Simulation summary

GeSiAs2 (P3m1, No. 156); r²SCAN+D4; net magnetization 0.00 μB/atom
AcMg2Cd4 (I4/mmm, No. 139); the Boltzmann equation for a metal (on r²SCAN's electron-phonon coupling, with PBEsol's spin-orbit correction); electron λ_mfp (300 K, r2SCAN, any SOC correction applied) 8.3 nm; ρph(300 K) from r2SCAN with any SOC correction 25.61 micro-ohm cm; line resistivity at 8 nm linewidth and 300 K (square cross-section, r2SCAN with any spin-orbit coupling correction) 34.9 micro-ohm cm; Drude scattering time τ at 300 K 10.0 fs; ratio of worst-direction to best-direction resistivity in r2SCAN, after any SOC correction 1.31; r2SCAN electron-phonon resistivity at 300 K in the lowest-resistivity direction, including any SOC correction 21.52 micro-ohm cm
BaTi2Ge2Te3 (Cmcm); DFT (r2SCAN); K0 37 GPa
Rb2ZnSnSe4 (I-42m, No. 121); DD-r²SCANH with spin-orbit coupling; offset of the lowest direct gap above the band gap computed with DD-r²SCANH 0.00 eV
Ca3YO4 (C2/m, No. 12); DFT (r2SCAN); net magnetization 0.00 μB/atom
LiAlSiTe4 (P222, No. 16), temperature: 300; Boltzmann equation in PET-MAD, on a structure that the potential relaxed and DFT didn't; κC/(κP + κC) at 300 K (phonon BTE, ML potential) 1.00 %; Γ_4ph/Γ_total of heat-carrying modes (300 K, BTE, ML potential) 8.0 %; Λ50 at 300 K (phonon BTE, MLIP) 39.6 nm; κph(300 K) along a from Boltzmann transport with a machine-learned force field 8.35 W/mK; b-axis lattice thermal conductivity at 300 K (machine-learned interatomic potential, phonon BTE) 7.88 W/mK; c-axis κ_lat at 300 K from Boltzmann transport with a machine-learned force field 1.52 W/mK
LiSiS (R-3m, No. 166); hybrid DFT (HSE06); theoretical Eg (direct) 1.69 eV
NaCl-type CeS; DFT (r2SCAN); K0 75 GPa [measured: bulk modulus = 82 GPa]
MgTi2O5 (Cc, No. 9); hybrid DFT (HSE06); theoretical band gap 4.61 eV [measured: MgTi2O5 (Cmcm): band gap = 3.6 eV (298 K)]
Mg2InH2 (I4/mmm); DFT-PBEsol; modulus of elasticity in shear 27 GPa; tensile modulus 69 GPa
Al4Si3O12 (Pmma, No. 51); DFT (r2SCAN); κph,a (300 K, r2SCAN BTE) 30.20 W/mK; BTE-calculated b-direction phonon thermal conductivity κph at 300 K in r2SCAN 16.39 W/mK; phonon thermal conductivity along the c axis at 300 K from r2SCAN Boltzmann transport calculations 15.81 W/mK; phonon mean free path at 50% cumulative lattice thermal conductivity at 300 K (BTE, r2SCAN) 65.9 nm; Tr(κL)/3 of the isotopically pure material at 300 K (BTE, r2SCAN functional) 21.01 W/mK; proportion of heat-carrying phonon scattering due to four-phonon interactions in an r2SCAN BTE calculation at 300 K 4.3 %
(11-21)-oriented BaAg3AuCd surface (P-6m2, No. 187); DFT (r2SCAN); surface energy γ 0.67 J/m^2